* InAlO3 [R3m], (11-20) surface, 4.9 Å film: DFT-PBEsol E<sub>vac</sub> − E<sub>VBM</sub> 6.13 eV
* PtSe<sub>2</sub> (platinum diselenide), 2D sheet: PW91 E<sub>vac</sub> − E<sub>VBM</sub> 5.78 eV
* LaSi2TaO8 [I-4m2], (100) surface, 10.3 Å film: DFT (r2SCAN) E<sub>vac</sub> − E<sub>VBM</sub> 7.17 eV
* ordered Hf<sub>0.75</sub>Zr<sub>0.25</sub>Se<sub>2</sub> [C2/m, monoclinic], 2D sheet, 2 layers thick: r2SCAN+rVV10 E<sub>vac</sub> − E<sub>VBM</sub> 5.91 eV
* Cu<sub>2</sub>O (cuprous oxide) [Pn-3m, cubic], (111) facet, slab thickness = 7.5 Å: DFT-PBEsol E<sub>vac</sub> − E<sub>VBM</sub> 4.94 eV; vs measured: ionisation energy 5.78 eV ((111) face, 90 K, 6 eV laser photoemission)
* anatase titanium dioxide(110) surface [I4<sub>1</sub>/amd, tetragonal], slab thickness = 4.0 Å: DFT-PBE E<sub>vac</sub> − E<sub>VBM</sub> 6.02 eV; vs measured: TiO2 (anatase, I41/amd): ionisation energy 7.3 eV (valence band maximum relative to vacuum)
* PtS (platinum(II) sulfide) [P4<sub>2</sub>/mmc, tetragonal], (101) facet, slab thickness = 12.1 Å: DFT-PBE E<sub>vac</sub> − E<sub>VBM</sub> 5.27 eV
* LaYO<sub>3</sub> (lanthanum yttrium oxide) [P3m1, trigonal], (11-20) facet, slab thickness = 5.7 Å: DFT-PBEsol E<sub>vac</sub> − E<sub>VBM</sub> 3.89 eV
* TiSnS<sub>4</sub>(110) surface [Imma, orthorhombic], slab thickness = 10.2 Å: DFT (r2SCAN) E<sub>vac</sub> − E<sub>VBM</sub> 6.52 eV
* GaAlO<sub>3</sub>(11-20) surface [R3c, rhombohedral], slab thickness = 4.9 Å: DFT-PBE E<sub>vac</sub> − E<sub>VBM</sub> 6.90 eV
* AgP<sub>2</sub>SbSe<sub>6</sub> [C2, monoclinic], 2D sheet, 1-layer-thick film: PBE+D3(BJ) E<sub>vac</sub> − E<sub>VBM</sub> 5.35 eV
* scheelite-type NaO<sub>4</sub>I(001) surface [I4<sub>1</sub>/a, tetragonal], slab thickness = 11.4 Å: HSEsol E<sub>vac</sub> − E<sub>VBM</sub> 9.59 eV
* InGaNAs(11-20) surface [P3m1, trigonal], slab thickness = 7.4 Å: DFT (r2SCAN) E<sub>vac</sub> − E<sub>VBM</sub> 4.88 eV
* wurtzite cadmium telluride(10-10) surface, slab thickness = 3.9 Å: DFT-PBEsol E<sub>vac</sub> − E<sub>VBM</sub> 5.30 eV; vs measured: CdTe (F-43m): ionisation energy 5.8 eV
* CuGaPCl(11-20) surface [R3m, rhombohedral], slab thickness = 3.9 Å: DFT-PBE E<sub>vac</sub> − E<sub>VBM</sub> 5.65 eV
* Bi<sub>3</sub>SbSe<sub>6</sub>, 2D sheet: DFT-PBEsol E<sub>vac</sub> − E<sub>VBM</sub> 5.76 eV